crystal & space group & system & theory & remark & result & experimental value \\
\hline
LaMnCoGe2 (lanthanum manganese cobalt germanide) & I-4m2 & - & GGA-PBE & not the ground state; doubtful & ρ 7.354 g/cm^3; average nearest-neighbor distance 2.582 Å; cell length a 4.117 Å; c 10.60 Å; mean distance between the cobalt site and the 4 closest atoms 2.423 Å & - \\
SbVSe4 & P-6m2 & - & DFT-LDA & doubtful: it includes the strain energy of another functional's geometry & E_f -0.24 eV per atom & - \\
RuCo2NiSi8 & Cm & at 4 GPa & PET-OMAD-S (machine-learned potential) & - & volume per atom 12.9 Å3/atom & - \\
ZnCdP2S6 & - & nanosheet, under an in-plane biaxial strain of -2% & GGA-PBE & - & harmonic mean of the directional hole effective masses 0.653 m_0; elastic strain energy 7.736 meV atom⁻¹; average in-plane stress σ2D (+ tensile, − compressive) -1.857 N/m & - \\
Sr2SnTiO6 & P4/mmm & on the lattice of Ba2SnTiO6 & GGA-PBE & - & average nearest-neighbor distance 2.188 Å; mean distance between the strontium site and the 12 closest atoms 2.908 Å & - \\
PbIn2Te4 & - & sheet, on the lattice of PbBi2Te4 & GGA-PBE & - & computed band gap 0.00 eV & - \\
Ba2ZnOsO6 (barium zinc osmium oxide) & Fm-3m & pressurized to 3 GPa & DFT-LDA & - & magnetization M 0.14 Bohr magnetons per atom & - \\
tetragonal SrHfO3 & I4/mcm & +1.5% [100] uniaxial strain & GGA-PBE & - & εs 44.8 & unstrained SrHfO3 (orthorhombic perovskite, Pnma): static permittivity = 26.2 (300 K, parallel-plate capacitance) \\
PbMgSSe & P-6m2 & - & PBE+D3(BJ) & - & computed band gap 1.01 eV & - \\
GeSb2Se2Te2 & R-3m & pressurized to 4 GPa & PBE+D3(BJ) & - & density of states within about 0.2 eV of the Fermi energy 0.438 states/eV per atom & - \\
Zn10SSe8Te & Cm & - & Stillinger-Weber (force field) & - & G_Hill 30.34 GPa; E_VRH 79.68 GPa; Poisson's ratio (Hill) 0.313; polycrystalline longitudinal elastic wave velocity vl 4.632 km s⁻¹; aggregate shear-wave velocity VS 2.417 km s⁻¹; θD from elastic constants 282.7 K & - \\
In6P5As & Cm & - & r²SCAN & - & harmonic mean of the directional hole effective masses 0.162 m_0 & - \\